Compound & Space group & Functional & Theoretical band gap [eV] & experimental value \\
\hline
vysotskite (PdS) & - & DFT-HSE06 & 0.8 & band gap = 1.6 eV \\
ZnAl6As4Se4 & No. 113 & DFT-HSE06 & 2.4 & - \\
GaSiAs & No. 44 & DFT-r2SCAN & 1.0 & - \\
HfOS & No. 129 & DFT-HSE06 & 2.0 & - \\
ordered Cs2Li2CuGaSe2.5S1.5 & No. 3 & DD-RSH-CAM with spin-orbit coupling & 3.8 & - \\
ordered Sr0.8Ca0.2O & No. 12 & DFT-HSE06 & 4.9 & - \\
Ti2SnO6 & No. 141 & DFT-HSE06 & 3.7 & - \\
ZnSc(PO4)F2 & Pna21 & DFT-HSE06 & 6.9 & - \\
Ge3MoTe3O2F16 & No. 5 & DD-r2SCANH with spin-orbit coupling & 3.7 & - \\
HfTa2WPbB4 & Immm & DFT-r2SCAN & 0.0 & - \\
ordered Cd0.25Zn0.75S & No. 215 & DFT-HSE06 & 3.0 & Cd0.25Zn0.75S (alloy, P63mc): band gap = 3.2 eV (film, optical absorption) \\
TaNi5Te2 & No. 139 & r2SCAN+rVV10 & 0.0 & - \\
LaInS3 & No. 62 & DFT-r2SCAN & 2.0 & - \\
HfFeAs & No. 62 & DFT-r2SCAN & 0.0 & - \\
TiB4O2N4 & No. 2 & DFT-HSE06 & 1.7 & - \\
HgAl2S4 & No. 7 & DFT-HSE06 & 3.3 & - \\
LaNiB & No. 129 & DFT-r2SCAN & 0.0 & - \\
Pb4B6O13 & No. 217 & DFT-HSE06 & 3.9 & - \\
Ca7Zn16SiSb16 & No. 12 & HSEsol & 0.6 & - \\
Cd(OH)F & P63mc & G0W0 with spin-orbit coupling & 4.9 & - \\
CaY7Si3O16(AsO4) & P1 & DFT-HSE06 & 5.9 & - \\
γ-GaSe & R3m & DFT-HSE06 & 1.6 & band gap = 2.0 eV \\
SiPSe & C2 & r2SCAN+rVV10 & 2.1 & - \\
Gd17Bi7O36 & No. 156 & DFT-HSE06 & 3.5 & - \\
BeAl2SiO6 & No. 62 & DD-RSH-CAM & 10.0 & - \\
MnFe6B2 & No. 71 & DFT-r2SCAN & 0.0 & - \\
Be12GeSi8B3C9N3 & P31m & DFT-HSE06 & 1.2 & - \\
ordered Mg0.5Cd0.5Se0.5S0.5 & No. 156 & DFT-HSE06 & 2.4 & - \\
Th3ZrO8 & No. 166 & DFT-r2SCAN & 4.4 & - \\
Li2CdSe2 & No. 137 & DFT-HSE06 & 2.5 & - \\
Li5Y5Al4Si2P4N20 & No. 82 & DFT-HSE06 & 4.9 & - \\
Li3CoSn2O8 & P-1 & DFT-HSE06 & 1.5 & - \\